MgLaScCd (F$\bar{4}$3m), under uniaxial strain of +1% in the [100] direction
functional: GGA-PBEsol
frequency of the lowest Γ-point optical mode (negative values denote imaginary frequencies): 98.34 cm-1

Hf$_{8}$Rh$_{2}$AgAu (I4/mmm)
functional: GGA-PBEsol
density of states within about 0.4 eV of the Fermi energy: 0.614 states/eV per atom
shear modulus (VRH average): 62.25 GPa
polycrystalline Young's modulus (Hill): 163.6 GPa
Γ-point frequency of the computational cell's topmost phonon branch: 175.7 cm-1
ΔH$_{mix}$ relative to Hf$_{4}$RhAu (P4/mmm) and Hf$_{4}$RhAg (P4/mmm): -1.457 meV per atom
Poisson's ratio (Hill): 0.314

Sc$_{6}$AlN$_{7}$ (I4/mmm)
functional: PET-OMAD-S (machine-learned potential)
frequency of the lowest Γ-point optical mode (negative values denote imaginary frequencies): 38.41 cm-1

CsNaSe (P$\bar{6}$m2)
functional: vdW-DF-cx
directionally averaged hole effective mass (harmonic mean): 0.676 m0

Pb2ScNbO6 (P4/mmm)
functional: HSE
theoretical E$_{g}$: 2.49 eV
lab value: Pb2ScNbO6 (alloy, Pm-3m): band gap 3.2 eV (optical absorption edge)

B2NP (Pmc21)
functional: r²SCAN
theoretical E$_{g}$: 1.22 eV

BaSrMn$_{2}$Sn$_{2}$Sb$_{2}$ (Amm2)
functional: vdW-DF-cx
net magnetization: 0.99 μB per atom

pyrite platinum pernitride
functional: r2SCAN+rVV10
theoretical E$_{g}$: 1.62 eV

FeGa (Pm$\bar{3}$m)
functional: DFT-LDA
heat of formation: -0.23 eV atom⁻¹

In$_{2}$PAs (P3m1), biaxial ε$_{∥}$ = -1.2%, (0001) plane
functional: GFN1-xTB (tight binding)
remark: without LO-TO splitting
highest phonon wavenumber at q = 0 (without LO–TO splitting): 347 cm-1

CsLi$_{2}$F$_{3}$ (I4/mmm)
functional: HSE06+BSE
ground-state direct-exciton binding energy: 1.551 eV
optical gap (lowest bright exciton): 7.854 eV
index of refraction at 589 nm (excitons included): 1.626

Na2PbHgCl6 (R3), +1.5% uniaxial strain along [1-100], other dimensions held
functional: DFT-LDA
energy relative to the unstrained structure: 0.730 meV per atom
longitudinal stress in uniaxial tension (+) or compression (−): 0.644 GPa

Rh$_{3}$Ag$_{2}$Sb (P$\bar{3}$m1), biaxial ε$_{∥}$ = -2.4%, (0001) plane
functional: r²SCAN
frequency of the lowest Γ-point optical mode (negative values denote imaginary frequencies): 85.38 cm-1

NiIr$_{2}$ (P$\bar{3}$m1)
functional: r²SCAN
volume: 13.2 Å^3/atom

Ta$_{3}$Cr$_{2}$ (I4/mmm)
functional: HSEsol
remark: without LO-TO splitting
highest phonon wavenumber at q = 0 (without LO–TO splitting): 297 cm-1

NiCu$_{3}$ (Pm$\bar{3}$m)
functional: DFT-LDA
frequency of the lowest Γ-point optical mode (negative values denote imaginary frequencies): 189.6 cm-1